crystal & symmetry & system & theory & volume [Å³ per atom] & expt. \\
\hline
hexagonal Nb2IrAl3 & P63/mmc & - & r2SCAN+rVV10 & 15.4 & - \\
CaGeO3 perovskite & Pnma & -0.5% [001] uniaxial strain & rigid-ion Morse (force field) & 10.4 & unstrained CaGeO3 (Pnma): volume 10.32 Å³/atom (diffraction) \\